Simulation summary

| Crystal | Space group | System | Theory | Remark | Cell volume per atom [Å³ per atom] | expt. |
|---|---|---|---|---|---|---|
| t-selenium | - | (10-10) in-plane biaxial strain of -1.6% | r2SCAN+D4 | - | 27.2 | unstrained Se (P3121): volume = 27.26 Å³/atom (diffraction) |
| NaCl-type scandium bismuthide | - | - | DFT (PBE) | - | 27.4 | - |
| Ca2CdCr3O9 | P21/m | - | PBE+U | - | 11.0 | - |
| monoclinic Mg2GeSiN4 | Pc, #7 | - | r2SCAN meta-GGA | - | 11.2 | - |
| Ti2Ta2Co5Ni | P4mm | -2% uniaxial strain along [001] | DFT (PBEsol) | - | 12.6 | - |
| cubic Fe4HfY | F-43m, #216 | - | PET-OMat-S (machine-learned potential) | - | 14.8 | - |
| rhombohedral SnCdPAs | R3m, #160 | - | PET-OMat-S (machine-learned potential) | - | 28.1 | - |
| C14 Zn2Ti | P6_3/mmc, #194 | (0001) in-plane biaxial strain of -1.5% | DFT (PBEsol) | - | 14.1 | unstrained Zn2Ti (P63/mmc): volume = 15.19 Å³/atom (diffraction) |
| orthorhombic Ni8CoFe2Mn | Pmm2, #25 | uniaxially strained by -1.2% along [010] | PET-OMat-S (machine-learned potential) | - | 11.1 | - |
| tetragonal Ge2Si | I-4m2, #119 | (110) in-plane biaxial strain of +2% | PET-MAD-S 1.6 (machine-learned potential) | - | 22.4 | - |
| orthorhombic Al3GaSb4 | Pmm2, #25 | at 8 GPa | DFT-LDA | - | 20.8 | - |
| orthorhombic Mo3TiN2 | Imm2, #44 | (001) in-plane biaxial strain of +1% | PET-MAD-S 1.6 (machine-learned potential) | - | 12.0 | - |
| hexagonal ZrTiN2 | P-6m2, #187 | - | PET-OMat-S (machine-learned potential) | - | 11.2 | - |
| trigonal Cu2SbCl | P3m1, #156 | - | DFT-LDA | - | 20.9 | - |
| tetragonal MnPtSb | I-4m2, #119 | - | DFT (PBEsol) | not the ground state | 19.5 | MnPtSb (F-43m): volume = 19.81 Å³/atom (diffraction) |
| orthorhombic NiCo4Si10 | Immm, #71 | - | r2SCAN meta-GGA | - | 12.5 | - |
| tetragonal FeNaKF4 | I4mm, #107 | - | r2SCAN meta-GGA | - | 14.8 | - |
| Sb4S3Te3 | C2/m | - | PET-OMat-S+D3(BJ) (machine-learned potential) | - | 28.3 | - |
| cubic ZrS2 (zirconium disulfide) | Fm-3m, #225 | - | DFT-LDA | - | 19.4 | - |
| tetragonal WSnO5 | I4mm, #107 | - | MACE-MPA-0 (machine-learned potential) | - | 19.4 | - |
| monoclinic GaInPSb | Pm, #6 | uniaxially strained by -1.5% along [100] | PET-OMAD-S (machine-learned potential) | - | 26.6 | - |
| monoclinic Al6NbTi | C2/m, #12 | (100) in-plane biaxial strain of -1.2% | PET-MAD-S 1.6 (machine-learned potential) | - | 15.4 | - |
| orthorhombic HfGe2TiO8 | Cmmm, #65 | - | DFT (PBE) | - | 10.8 | - |
| TiO2 | Fd-3m | +2.4% biaxial strain in the (001) plane | GFN1-xTB (tight binding) | - | 21.4 | unstrained TiO2 (P42/mnm): volume = 10.40 Å³/atom (diffraction) |
| Ru4Ir3 | P3m1 | +1.5% uniaxial strain along [11-20] | DFT (PBEsol) | - | 13.8 | - |
| orthorhombic AlAgLi2N2 | Pmn2_1, #31 | - | DFT (PBE) | - | 10.7 | - |
| CdZnO2 | Cm | -0.75% biaxial strain in the (001) plane | CHGNet 0.3.0 (machine-learned potential) | - | 14.5 | - |
| In4N3P | P-43m | - | DFT (PBEsol) | - | 17.7 | - |
| rhombohedral Al3GaCdZnO8 | R3m, #160 | (0001) in-plane biaxial strain of +1.5% | DFT (PBEsol) | - | 10.4 | - |
| BaSrZr2O6 | Fmm2 | - | DFT (PBEsol) | doubtful: the cells may differ in a second way, such as a distortion that only some of them made, so their differences needn't come from the stated change | 14.1 | - |
| orthorhombic AlIn3P4 | Amm2, #38 | - | DFT (PBE) | - | 24.9 | - |
| monoclinic Ta2As3P | Cm, #8 | uniaxially strained by -1% along [001] | DFT (PBEsol) | - | 17.1 | - |